CuIn2Sn2 intermetallic (C2/c, monoclinic) | DFT (r2SCAN) | electronic density of states near the Fermi level (within about 0.2 eV) 0.371 states/eV per atom
Ba3Mg2 intermetallic (P4/mmm, tetragonal) | r2SCAN+SOC | electronic density of states near the Fermi level (within about 0.2 eV) 0.986 states/eV per atom
TiTaMoIr (F-43m) | r2SCAN+SOC | electronic density of states near the Fermi level (within about 0.2 eV) 0.239 states/eV per atom | average vF 4.186 10⁵ m/s
tetragonal diiron boride | MS2 | electronic density of states near the Fermi level (within about 0.2 eV) 0.531 states/eV per atom | spin polarisation in the vicinity of the Fermi level -12.87 % | largest local magnetic moment (spin contribution) 2.192 μB [lab value: ordered moment 1.9 μB (tetragonal CuAl2-type, for Fe)]
ScAgSn intermetallic (P63mc, hexagonal), (10-10) surface, film thickness 7.9 Å | hybrid DFT (HSE06) | electronic density of states near the Fermi level (within about 0.2 eV) 0.384 states/eV per atom
ordered Hf0.5Ti1.5CN (R3m, rhombohedral), (11-20) surface, film thickness 6.1 Å | HSE12 | electronic density of states near the Fermi level (within about 0.2 eV) 0.328 states/eV per atom
MgAl2B6 (magnesium aluminum boride) (P6/mmm, hexagonal), (10-10) surface, film thickness 13.6 Å | MS-B86bl | electronic density of states near the Fermi level (within about 0.2 eV) 0.151 states/eV per atom
Ba5Mg4In4 intermetallic (C2/m, monoclinic), (101) surface, film thickness 14.1 Å | r2SCAN+SOC | electronic density of states near the Fermi level (within about 0.2 eV) 0.825 states/eV per atom
YCo2Ge2 (yttrium cobalt germanide) (P4/nmm, tetragonal), (100) surface, film thickness 4.0 Å | r2SCAN+rVV10 (remark: doubtful) | electronic density of states near the Fermi level (within about 0.2 eV) 0.857 states/eV per atom
Cu3Sn intermetallic (Pm-3m, cubic) | hybrid DFT (HSE06) | electronic density of states near the Fermi level (within about 0.2 eV) 0.225 states/eV per atom | average vF 13.51 10⁵ m/s
Zr2AlSi2 (zirconium aluminum silicide), (100) slab, approximately 8 Å thick, indexed in the ordered unit cell, with Sn on the outermost Al sites | N12-SX | electronic density of states near the Fermi level (within about 0.2 eV) 0.280 states/eV per atom
CoPt2Cu intermetallic (R-3m, rhombohedral), (11-20) surface, film thickness 13.4 Å | BEEF-vdW | electronic density of states near the Fermi level (within about 0.2 eV) 0.977 states/eV per atom | spin polarisation in the vicinity of the Fermi level -52.21 % | largest local magnetic moment (spin contribution) 2.044 μB
Mg2PtSn intermetallic (P63/mmc, hexagonal), (0001) surface, film thickness 8.4 Å | hybrid DFT (HSE06) (remark: doubtful) | electronic density of states near the Fermi level (within about 0.2 eV) 0.299 states/eV per atom
In2Te3 (indium(III) telluride) (R-3c, rhombohedral) | TASK | electronic density of states near the Fermi level (within about 0.2 eV) 0.111 states/eV per atom
PtAg intermetallic (R-3m, rhombohedral) | hybrid DFT (HSE06) | electronic density of states near the Fermi level (within about 0.2 eV) 0.422 states/eV per atom | average vF 8.302 10⁵ m/s
VW (Cmmm), (100) surface, 7.7 Å film | r2SCAN+D3(BJ)-ATM (remark: doubtful) | electronic density of states near the Fermi level (within about 0.2 eV) 0.884 states/eV per atom | spin polarisation in the vicinity of the Fermi level 39.60 % | largest local magnetic moment (spin contribution) 1.794 μB
TiRuRhZn intermetallic (F-43m, cubic), (110) surface, film thickness 6.4 Å | r2SCAN+SOC | electronic density of states near the Fermi level (within about 0.2 eV) 0.561 states/eV per atom
TaRh2Zn (I4/mmm) | DFT (r2SCAN) | electronic density of states near the Fermi level (within about 0.2 eV) 0.294 states/eV per atom | average vF 6.685 10⁵ m/s
NbPd4 intermetallic (I4/m, tetragonal), (100) surface, film thickness 6.2 Å | hybrid DFT (HSE06) | electronic density of states near the Fermi level (within about 0.2 eV) 0.524 states/eV per atom
WPtAu intermetallic (P4/nmm, tetragonal), (100) surface, film thickness 9.7 Å | optB88-vdW | electronic density of states near the Fermi level (within about 0.2 eV) 0.578 states/eV per atom
Cu5Ge (copper germanide) (C2/m, monoclinic), (100) surface, film thickness 11.4 Å | DFT-LDA | electronic density of states near the Fermi level (within about 0.2 eV) 0.311 states/eV per atom
MoNiB2 (molybdenum nickel boride), (001) slab, approximately 13 Å thick, indexed in the ordered unit cell, with Co on the outermost Ni sites | vdW-DF | electronic density of states near the Fermi level (within about 0.2 eV) 0.462 states/eV per atom | largest local magnetic moment (spin contribution) 0.008 μB
D019 Ir3Mo | r2SCAN+SOC | electronic density of states near the Fermi level (within about 0.2 eV) 0.587 states/eV per atom
NbRuGe (niobium ruthenium germanide) (P-6m2, hexagonal), (11-20) surface, film thickness 10.6 Å | HSE12 | electronic density of states near the Fermi level (within about 0.2 eV) 0.506 states/eV per atom
HfZr2Rh3 intermetallic (Immm, orthorhombic), (010) surface, film thickness 8.7 Å | DFT (r2SCAN) | electronic density of states near the Fermi level (within about 0.2 eV) 0.771 states/eV per atom
Zr2ZnIn intermetallic (I4/mmm, tetragonal), (100) surface, film thickness 8.7 Å | DFT (PBEsol) | electronic density of states near the Fermi level (within about 0.2 eV) 0.910 states/eV per atom
Au8Al intermetallic (I4/mmm, tetragonal), (101) surface, film thickness 7.2 Å | DFT-LDA | electronic density of states near the Fermi level (within about 0.2 eV) 0.347 states/eV per atom
RhPtGe2 (Pmn21), (100) surface, 9.1 Å film | DFT (PBEsol) | electronic density of states near the Fermi level (within about 0.2 eV) 0.503 states/eV per atom
Hf2TaMoSi2 (hafnium tantalum molybdenum silicide) (Pmn21, orthorhombic), (100) surface, film thickness 3.5 Å | DFT (PBEsol) | electronic density of states near the Fermi level (within about 0.2 eV) 0.890 states/eV per atom
Mn2Nb Laves phase, (10-10) surface, film thickness 12.4 Å | DFT (r2SCAN) | electronic density of states near the Fermi level (within about 0.2 eV) 1.361 states/eV per atom
Ta2WMn (P4/mmm), (110) surface, 6.6 Å film | DFT (r2SCAN) | electronic density of states near the Fermi level (within about 0.2 eV) 0.925 states/eV per atom | spin polarisation in the vicinity of the Fermi level -27.72 % | largest local magnetic moment (spin contribution) 3.349 μB
La6RhCo2 intermetallic (P-31m, trigonal) | DFT (r2SCAN) | electronic density of states near the Fermi level (within about 0.2 eV) 0.872 states/eV per atom